Benchmark for nchwaningite (Mn2SiO3(OH)2·H2O)

### Density
| source | value | notes |
|---|---|---|
| r2SCAN+U+rVV10 | 3.27 g/cm³ | calculated |
| lab | 3.202 g/cm³ | nchwaningite, calculated from X-ray cell |
| lab | 3.2 g/cm³ | nchwaningite |

### Volume
| source | value | notes |
|---|---|---|
| r2SCAN+U+rVV10 | 9.31 Å³/atom | calculated |
| lab | 9.39 Å³/atom | diffraction |